Within DFT (PBE), HfPdSi2 (space group Pmma) (on the lattice of HfNiSi2) is found to have an average DOS within approximately ±0.2 eV of the Fermi level of 0.471 states/eV per atom. Within DFT (PBE), the Sr-Fe-Al compound SrFe2Al9 (space group P6/mmm, #191) is found to have a magnetic moment of 0.00 μ_B/atom. Within DFT (PBEsol), NaCu3O2 (space group R-3m) is found to have a hole conductivity effective mass (directional harmonic mean) of 0.781 m_0, a polycrystalline shear modulus in the Voigt-Reuss-Hill approximation of 6.62 GPa, a VRH-averaged elastic modulus E of 19.28 GPa, an elastic modulus C11 of 96.30 GPa and an elastic modulus C12 of 86.87 GPa. ordered Si0.5Ge0.5C (space group P-6m2, #187) was studied in rev-vdW-DF2, where its V/N equals 15.1 Å³/atom. A sheet of Zr2P2ClBr (+2% biaxial strain in its plane) was studied in DFT (PBEsol) (remark: doubtful), where its electron affinity equals 4.04 eV. Y2InGaO6 (space group P-6m2) (+1.2% shear strain between [11-20] and [0001]) was studied in DFT-LDA, where its hole conductivity effective mass (directional harmonic mean) equals 1.183 m_0. SnO2 (tin oxide) (space group Fd-3m, #227) was studied in DFT (PBEsol), where its density equals 2.898 g cm⁻³, its average distance from each atom to its closest neighbor equals 1.914 Å, its cell length a equals 8.840 Å and its avg. NN distance at the Sn site (4 neighbors) equals 1.914 Å. Measurements on SnO2 (cassiterite, P42/mnm) find a density of 6.9 g/cm³ (average for mineral). Within DFT (PBEsol), the Mn-Fe-Ni compound MnFe2Ni9 (space group P-3m1, #164) ([1-100] axis strained by +1.5%, remaining dimensions unchanged) is found to have a magnetic moment of 1.19 μ_B/atom. the Mo-Co-Pt-Ni compound Mo4CoPtNi2 (space group P4/mmm, #123) was studied in MACE-MPA-0 (machine-learned potential), where its V/N equals 13.6 Å³/atom. Within rev-vdW-DF2, the Ta-W-Mo compound Ta2W2Mo (space group Fmm2, #42) (-2.4% [001] uniaxial strain) is found to have a V/N of 16.4 Å³/atom. MgGeSi2O6 (space group R3, #146) was studied in TPSS, where its theoretical minimum direct band gap equals 3.658 eV. Within revPBE, YTaO4 (yttrium tantalum oxide) (space group P21, #4) (biaxially strained by -1% in the (001) plane) is found to have a hole conductivity effective mass (directional harmonic mean) of 1.786 m_0. B2 TiCo was studied in DFT (r2SCAN) (remark: doubtful), where its average DOS within approximately ±0.2 eV of the Fermi level equals 1.394 states/eV per atom and its average vF equals 3.174 10⁵ m/s. Cd2Sb2O7 (space group Fd-3m) was studied in DFT (PBEsol), where its enthalpy of formation equals -1.44 eV atom⁻¹. Within PET-OMat-S (machine-learned potential), ordered Al0.5Ga0.5As (space group P-4m2, #115) (biaxially strained by -1.6% in the (001) plane) is found to have a V/N of 23.2 Å³/atom. Within DFT (r2SCAN), ordered Ge0.75Si0.25O2 (space group C2/m, #12) ([001] axis strained by +2%, remaining dimensions unchanged) is found to have a hole conductivity effective mass (directional harmonic mean) of 1.340 m_0, a strain energy Es of 3.562 meV atom⁻¹ and a uniaxial stress σ (positive in tension) of 6.983 GPa. Within AM05, ordered Na0.5Li0.5Ti2O4 (space group F-43m, #216) is found to have an average DOS within approximately ±0.4 eV of the Fermi level of 0.347 states/eV per atom. cubic PbTiO3 (space group Pm-3m, #221) was studied in DFT (r2SCAN), where its V/N equals 12.2 Å³/atom. Measurements on PbTiO3 (P4mm) find a volume of 12.63 Å³/atom (diffraction). Al7N2P3As2 (space group Imm2) (+2% uniaxial strain along [001]) was studied in DFT (PBEsol), where its strain energy Es equals 1.520 meV atom⁻¹ and its uniaxial stress σ (positive in tension) equals 1.449 GPa. SrZnO2 (strontium zinc oxide) (space group P4/mmm, #123) was studied in DFT (PBEsol), where its V/N equals 13.7 Å³/atom. In the lab, SrZnO2 (Pnma) shows a volume of 13.90 Å³/atom (diffraction). Tl2Ti7Cr2O19 (thallium titanium chromium oxide) (space group C2/m, #12) was studied in PBE+U, where its V/N equals 12.6 Å³/atom. ordered AlTe0.25Se0.25S0.5 (space group P3m1, #156) (at p = 3 GPa) was studied in rVV10 (remark: without LO-TO splitting), where its top zone-centre optical mode equals 466 cm⁻¹. Sr2PdZnSi6 (strontium palladium zinc silicide) (space group Cm, #8) (at p = 10 GPa) was studied in rVV10, where its average DOS within approximately ±0.2 eV of the Fermi level equals 0.221 states/eV per atom. AlIn3Bi4 (space group P-43m) was studied in SevenNet-l3i5 (machine-learned potential), where its enthalpy of formation equals 0.03 eV atom⁻¹. Within DFT (PBEsol), SnGeSb4Te8 (space group Cm) is found to have a density of 6.270 g cm⁻³, an average distance from each atom to its closest neighbor of 2.873 Å, a cell length a of 13.55 Å, a unit-cell parameter b of 6.054 Å, a c-axis lattice parameter of 12.15 Å and a ∠(a, c) of the conventional cell of 115.5 deg. hexagonal InGaO3 was studied in r2SCAN+rVV10, where its hole conductivity effective mass (directional harmonic mean) equals 1.588 m_0. Within DFT (r2SCAN), MgZnSn2O6 (space group R3) (remark: doubtful: it includes the strain energy of another functional's geometry) is found to have an enthalpy of formation of -2.02 eV atom⁻¹. KBiO2 (space group R-3m) was studied in WC, where its conduction-band effective mass equals 0.33 m_0. Hf2GeO6 (space group Immm, #71) was studied in DFT (PBE) (remark: doubtful: it includes the strain energy of another functional's geometry), where its enthalpy of formation equals -2.58 eV atom⁻¹. CuFeMn2O6 (copper iron manganese oxide) (space group R3, #146) was studied in DFT (PBEsol), where its largest atomic spin magnetic moment equals 3.331 Bohr magnetons. Within optB88-vdW, YScAl2N4 (yttrium scandium aluminum nitride) (space group P2/m, #10) (biaxially strained by -0.5% in the (001) plane) is found to have a strain energy Es of 0.840 meV atom⁻¹ and a mean in-plane stress σ∥ (positive = tensile) of -2.529 GPa. ordered W0.5Mo0.5O3 (space group P21, #4) ([100] axis strained by +2.25%, remaining dimensions unchanged) was studied in DFT (r2SCAN), where its average distance from each atom to its closest neighbor equals 1.779 Å, its minimum first-shell distance around W equals 1.759 Å and its longest W–X distance (X = first-shell neighbor) equals 2.266 Å.